Compound	Space group	System	Theory	Volume [Å³/atom]	experimental value
Ag2CoGaSc4	R-3m, no. 166	-	r2SCAN	18	-
GeFe2O4	Fd-3m	-	PBEsol	10	volume 10.63 Å³/atom (diffraction)
Fe2MnNi	P4/mmm, no. 123	-0.8% biaxial strain in the (001) plane	MACE-MPA-0 (machine-learned potential)	11	-
CuMn2InTe4	I-42m	-	PBEsol	29	-
CaPbSnSrTe4	P2/m, no. 10	+2% uniaxial strain along [010]	PBEsol	34	-
Lu2O3	Cmcm, no. 63	-1% biaxial strain in the (010) plane	PBEsol	12	unstrained Lu2O3 (I213): volume 13.94 Å³/atom (diffraction)
AlInO3	R3c, no. 161	-3% biaxial strain in the (10-10) plane	MACE-MPA-0+D3(BJ) (machine-learned potential)	10	-
AlKTe2	P4_2/m, no. 84	-	SOGGA	46	-